half-Heusler TiCoAs
functional: MS2
volume: 14 Å³/atom

SrAuP (space group P-6m2)
functional: SevenNet-l3i5 (machine-learned potential)
remark: without LO-TO splitting
top optical phonon: 196 cm-1

Mg4S3O5 (space group R3)
functional: BLYP
volume: 13 Å³/atom

SnO2 (space group I-4)
functional: r2SCAN meta-GGA
volume: 23 Å³/atom
lab value: SnO2 (P42/mnm): volume 11.91 Å³/atom (diffraction)

VMoNbS6 (space group Cm), (001)-plane biaxial strain: +2%
functional: rVV10
lowest optical phonon at the zone centre (negative if imaginary): 110.8 cm⁻¹

ScAgF4 (space group P4/mmm)
functional: HSE06 hybrid DFT
calculated smallest direct gap: 4.825 eV

Pd2AuIn (space group P4/mmm)
functional: PET-OMAD-S (machine-learned potential)
bulk modulus: 155 GPa

Ag5Cu3 (space group P4/mmm), uniaxial [110] strain of +1.5%
functional: HSE06 hybrid DFT
volume: 16 Å³/atom

LaMn2AlGaGe (space group P4mm)
functional: DFT (PBEsol)
volume: 18 Å³/atom

HgPb3Sn2Te6 (space group C2/m)
functional: r2SCAN meta-GGA
volume: 33 Å³/atom

Mg2ZnNi (space group P4/mmm)
functional: DFT-LDA
volume: 15 Å³/atom

Y2SSe2 (space group Immm), (100)-plane biaxial strain: -1.5%
functional: PBEsol on HSE06 bands + spin-orbit coupling
electron mobility at 300 K (mean over directions): 61.81 cm²/(V s)
electron mobility at 300 K (in the strained plane, on average): 46.12 cm²/(V s)
electron mobility at 300 K (normal to the strained plane): 93.18 cm²/(V s)
hole mobility at 300 K (mean over directions): 65.25 cm²/(V s)
hole mobility at 300 K (in the strained plane, on average): 51.03 cm²/(V s)
hole mobility at 300 K (normal to the strained plane): 93.69 cm²/(V s)

Fr2Ag2TiTe4 (space group C222)
functional: PET-MAD-S 1.6+D3(BJ) (machine-learned potential)
elastic Debye temperature: 139.7 K

YbPd2Si2 (space group I4/mmm)
functional: r2SCAN meta-GGA
remark: without LO-TO splitting
top optical phonon: 423 cm-1

ordered Sr0.75Ca1.25As (space group C2)
functional: HSE06 hybrid DFT
volume: 30 Å³/atom

ordered Hf0.5Zr0.5O2 (space group Pc)
functional: BEEF-vdW
volume: 12 Å³/atom

MoVS3Se (space group P3m1)
functional: r²SCAN+D3(BJ)
volume: 18 Å³/atom

RbCd2BO3Cl2 (space group R32)
functional: DFT (PBEsol)
elastic Debye temperature: 185.3 K

CsKBrI (space group R3m), -1% uniaxial strain along [0001]
functional: DFT (PBEsol)
energy relative to the unstrained cell: 0.133 meV/atom
uniaxial stress, positive in tension: -0.094 GPa

GaBiCl6 (space group P312)
functional: rVV10
lowest optical phonon at the zone centre (negative if imaginary): 16.97 cm⁻¹

Ti7Mo (space group P4/mmm)
functional: PET-OMat-S (machine-learned potential)
lowest optical phonon at the zone centre (negative if imaginary): -90.01 cm⁻¹

Lu2Ni2Ga (space group Immm)
functional: r2SCAN meta-GGA
bulk modulus: 110 GPa

Ba2Mg2Se3S (space group Pmm2)
functional: DFT (PBEsol)
energy of formation: -1.7 eV/atom

LiHg2AlSe4 (space group I-4)
functional: AM05
mean electron mass: 0.14 m_e